In the lab, unstrained Mg3Bi2 (P-3m1) shows a shear modulus of 13.4 GPa (resonant ultrasound spectroscopy) and a Young's modulus of 36 GPa (by resonant ultrasound spectroscopy). PET-OMat-S+D3(BJ) (machine-learned potential) predicts that Mg3Bi2 [P-3m1] (keeping the Mg3Sb2 lattice) has a G_VRH of 15.42 GPa, a Young's modulus (Voigt–Reuss–Hill average) of 42.53 GPa, an elastic constant C11 of 73.89 GPa, an elastic constant C12 of 57.87 GPa, an elastic constant C13 of 43.38 GPa and an elastic constant C33 of 89.96 GPa.
rVV10 predicts that WMo3Se8 [P-6m2] has a G_VRH of 31.59 GPa, a Young's modulus (Voigt–Reuss–Hill average) of 78.31 GPa, an elastic constant C11 of 164.8 GPa, an elastic constant C12 of 40.39 GPa and an elastic constant C13 of 14.12 GPa.
PET-OMAD-S (machine-learned potential) predicts that WMoO6 [Fm-3m] has a G_VRH of 118.9 GPa, a Young's modulus (Voigt–Reuss–Hill average) of 303.0 GPa, an elastic constant C11 of 580.5 GPa, an elastic constant C12 of 44.99 GPa, an elastic constant C44 of 64.16 GPa and a Hill-averaged Poisson ratio of 0.274.
PET-OMAD-S (machine-learned potential) predicts that ZrTiSiGe [Pmmm] has a G_VRH of 36.31 GPa, a Young's modulus (Voigt–Reuss–Hill average) of 98.96 GPa, a Hill-averaged Poisson ratio of 0.363, a longitudinal wave speed cL in a polycrystal of 5.278 km/s, a S-wave velocity of the polycrystalline material of 2.450 km/s and a θD^el of 323.0 K.
GFN1-xTB (tight binding) gives Al4P3As [I-42m] a G_VRH of 35.98 GPa, a Young's modulus (Voigt–Reuss–Hill average) of 92.06 GPa, an elastic constant C11 of 101.2 GPa, an elastic constant C12 of 53.69 GPa, an elastic constant C13 of 53.71 GPa and an elastic constant C33 of 100.8 GPa.
Stillinger-Weber (force field) predicts that Zn5HgTe6 [P3m1] has a G_VRH of 18.87 GPa, a Young's modulus (Voigt–Reuss–Hill average) of 50.25 GPa, an elastic constant C11 of 78.58 GPa, an elastic constant C12 of 37.76 GPa, an elastic constant C13 of 34.65 GPa and an elastic constant C33 of 76.96 GPa.
Stillinger-Weber (force field) predicts that Hg3ZnSeTe3 [R3m] has a G_VRH of 17.49 GPa, a Young's modulus (Voigt–Reuss–Hill average) of 46.83 GPa, an elastic constant C11 of 73.81 GPa, an elastic constant C12 of 36.80 GPa, an elastic constant C13 of 34.13 GPa and an elastic constant C33 of 77.22 GPa.
PET-OMat-S (machine-learned potential) gives TaCrC2 [R-3m] a G_VRH of 151.8 GPa, a Young's modulus (Voigt–Reuss–Hill average) of 373.4 GPa, an elastic constant C11 of 440.9 GPa, an elastic constant C12 of 141.7 GPa, an elastic constant C13 of 130.6 GPa and an elastic constant C33 of 386.8 GPa.
GGA-PBEsol gives PbSi11 [P3m1] a G_VRH of 41.56 GPa, a Young's modulus (Voigt–Reuss–Hill average) of 106.9 GPa, an elastic constant C11 of 142.3 GPa, an elastic constant C12 of 54.10 GPa, an elastic constant C13 of 49.77 GPa and an elastic constant C33 of 157.7 GPa.
MACE-MPA-0 (machine-learned potential) gives NiTaO4 [Cmmm] a G_VRH of 74.72 GPa, a Young's modulus (Voigt–Reuss–Hill average) of 189.2 GPa, a Hill-averaged Poisson ratio of 0.266, a longitudinal wave speed cL in a polycrystal of 5.667 km/s, a S-wave velocity of the polycrystalline material of 3.200 km/s and a θD^el of 469.3 K.
GFN1-xTB (tight binding) gives Zr2S3Se [P3m1] (remark: doubtful: it relaxed to a cell whose proportions differ from the given one's by over 8%) a G_VRH of 17.51 GPa, a Young's modulus (Voigt–Reuss–Hill average) of 47.20 GPa, an elastic constant C11 of 109.7 GPa, an elastic constant C12 of 51.15 GPa and an elastic constant C13 of 23.31 GPa.
GGA-PBE predicts that cubic CsHgCl3 [Pm-3m] has a G_VRH of 10.08 GPa, a Young's modulus (Voigt–Reuss–Hill average) of 27.04 GPa, an elastic constant C11 of 44.04 GPa, an elastic constant C12 of 20.70 GPa, an elastic constant C44 of 9.14 GPa and a Hill-averaged Poisson ratio of 0.342.
PET-OMat-S (machine-learned potential) predicts that YLi2B2C [I4/mmm] has a G_VRH of 38.13 GPa, a Young's modulus (Voigt–Reuss–Hill average) of 98.77 GPa, an elastic constant C11 of 139.0 GPa, an elastic constant C12 of 113.6 GPa, an elastic constant C13 of 12.04 GPa and an elastic constant C33 of 177.0 GPa.
PET-OMat-S (machine-learned potential) predicts that AgFeHf2O6 [R3] has a G_VRH of 55.57 GPa, a Young's modulus (Voigt–Reuss–Hill average) of 149.1 GPa, an elastic constant C11 of 276.8 GPa, an elastic constant C12 of 160.5 GPa, an elastic constant C13 of 94.12 GPa and an elastic constant C33 of 204.6 GPa.
PET-MAD-S 1.6 (machine-learned potential) gives Hf4CN3 [Pm-3m] a G_VRH of 154.5 GPa, a Young's modulus (Voigt–Reuss–Hill average) of 383.6 GPa, an elastic constant C11 of 552.0 GPa, an elastic constant C12 of 95.04 GPa, an elastic constant C44 of 118.3 GPa and a Hill-averaged Poisson ratio of 0.241.
PET-OMat-S (machine-learned potential) gives Ga5P4As [R3m] a G_VRH of 47.14 GPa, a Young's modulus (Voigt–Reuss–Hill average) of 116.1 GPa, an elastic constant C11 of 142.3 GPa, an elastic constant C12 of 41.41 GPa, an elastic constant C13 of 32.12 GPa and an elastic constant C33 of 152.9 GPa.
GGA-PBE predicts that LaGaB2O6 [R3] has a G_VRH of 35.28 GPa, a Young's modulus (Voigt–Reuss–Hill average) of 94.80 GPa, an elastic constant C11 of 204.0 GPa, an elastic constant C12 of 79.00 GPa and an elastic constant C13 of 67.54 GPa.
PET-OMAD-S (machine-learned potential) gives GaAlBN3 [P3m1] a G_VRH of 97.75 GPa, a Young's modulus (Voigt–Reuss–Hill average) of 255.6 GPa, an elastic constant C11 of 329.5 GPa, an elastic constant C12 of 199.4 GPa, an elastic constant C13 of 101.6 GPa and an elastic constant C33 of 539.2 GPa.
r²SCAN predicts that CsTlPtCl3Br3 [R3m] has a G_VRH of 6.91 GPa, a Young's modulus (Voigt–Reuss–Hill average) of 17.58 GPa, an elastic constant C11 of 23.06 GPa, an elastic constant C12 of 8.04 GPa and an elastic constant C13 of 6.52 GPa.
Experiment gives unstrained Mg2Ge (Fm-3m) a shear modulus of 46.9 GPa (single crystal, isotropic average of measured single-crystal elastic constants), a C11 of 117.9 GPa, a C12 of 23 GPa and a C44 of 46.5 GPa (sound velocities). r²SCAN predicts that Mg2Ge [Fm-3m] (keeping the Mg2Sn lattice) has a G_VRH of 30.89 GPa, a Young's modulus (Voigt–Reuss–Hill average) of 65.32 GPa, an elastic constant C11 of 77.15 GPa, an elastic constant C12 of -1.68 GPa and an elastic constant C44 of 26.22 GPa.
PET-MAD-S 1.6 (machine-learned potential) gives Ti2IrPtSi4 [Pm] a G_VRH of 43.35 GPa, a Young's modulus (Voigt–Reuss–Hill average) of 118.4 GPa, a Hill-averaged Poisson ratio of 0.366, a longitudinal wave speed cL in a polycrystal of 4.913 km/s, a S-wave velocity of the polycrystalline material of 2.259 km/s and a θD^el of 310.4 K.
GGA-PBEsol predicts that KSnP [P6_3mc] (keeping the KSnAs lattice) has a G_VRH of 15.84 GPa, a Young's modulus (Voigt–Reuss–Hill average) of 38.12 GPa, an elastic constant C11 of 49.90 GPa, an elastic constant C12 of 10.20 GPa and an elastic constant C13 of 10.40 GPa.
r²SCAN gives Ir4SiGe3 [R3] a G_VRH of 65.51 GPa, a Young's modulus (Voigt–Reuss–Hill average) of 179.5 GPa, an elastic constant C11 of 307.0 GPa, an elastic constant C12 of 185.9 GPa, an elastic constant C13 of 190.9 GPa and an elastic constant C33 of 328.0 GPa.
SevenNet-0 (machine-learned potential) predicts that Cu2ClI [P3m1] has a G_VRH of 10.53 GPa, a Young's modulus (Voigt–Reuss–Hill average) of 29.39 GPa, an elastic constant C11 of 60.49 GPa, an elastic constant C12 of 40.46 GPa, an elastic constant C13 of 36.38 GPa and an elastic constant C33 of 79.94 GPa.